Computed values

| Formula | Space group | Case | Functional | Remark | Result | experimental value |
|---|---|---|---|---|---|---|
| orthorhombic GeS | Pnma, no. 62 | - | PET-MAD-S 1.6 (machine-learned potential) | doubtful: it includes the strain energy of another functional's geometry | energy relative to the rocksalt structure -89.10 meV/atom | - |
| PtNiSi2 | P21, no. 4 | (001) in-plane biaxial strain of +1% | DFT-PBEsol | - | lattice constant a 5.854 Å; lattice constant b 5.444 Å; lattice constant c 6.781 Å; density 9.527 g/cm³; mean distance to the nearest neighbour 2.341 Å; shortest distance from Pt to its first shell of neighbours 2.398 Å | - |
| ordered In0.5GaAl0.5O3 | R3, no. 146 | (0001) in-plane biaxial strain of -2.4% | DFT-PBE | - | mean electron effective mass 0.26 electron masses | - |
| β-PdH | - | (001) in-plane biaxial strain of +1.6% | DFT-PBEsol | - | volume 8.5 Å³ per atom | unstrained PdH (Fm-3m): volume = 8.12 Å³/atom (diffraction) |
| ordered Ga0.5Al0.5N | R3m, no. 160 | - | DFT (LDA) | - | lowest optical phonon at the zone centre (negative if imaginary) 179.7 cm⁻¹ | - |
| BaEu2Zr2S7 | I4/mmm, no. 139 | - | PBE+U | - | lattice constant a 5.003 Å; lattice constant c 24.81 Å | - |
| CdHg4SSe4 | Imm2 | - | DFT-PBEsol | - | formation energy -0.33 eV per atom | - |
| SnZn4S5 | R3m, no. 160 | - | PET-OMat-S (machine-learned potential) | - | shear modulus (Hill average) 29.10 GPa; Young's modulus (Hill average) 75.26 GPa; Poisson's ratio (Hill average) 0.293; longitudinal speed of sound in a polycrystal 4.877 km/s; transverse speed of sound in a polycrystal 2.638 km/s; elastic Debye temperature 315.4 K | - |
| TiSi3O8 | P3, no. 143 | - | DFT-PBE | - | mean electronic relative permittivity 2.402; long-wavelength refractive index (mean over directions) 1.550; birefringence (extraordinary less ordinary index) 0.003 | - |
| ScCr4P2 | P42/mnm, no. 136 | - | DFT-PBE | - | net magnetic moment 0.00 μB per atom | - |
| ordered Hf0.75Zr0.25O2 | P-42m, no. 111 | - | DFT-PBEsol | - | volume 10.9 Å³ per atom | - |
| SnZrO3 | Pm-3m, no. 221 | - | DFT-PBE | - | volume 14.6 Å³ per atom | - |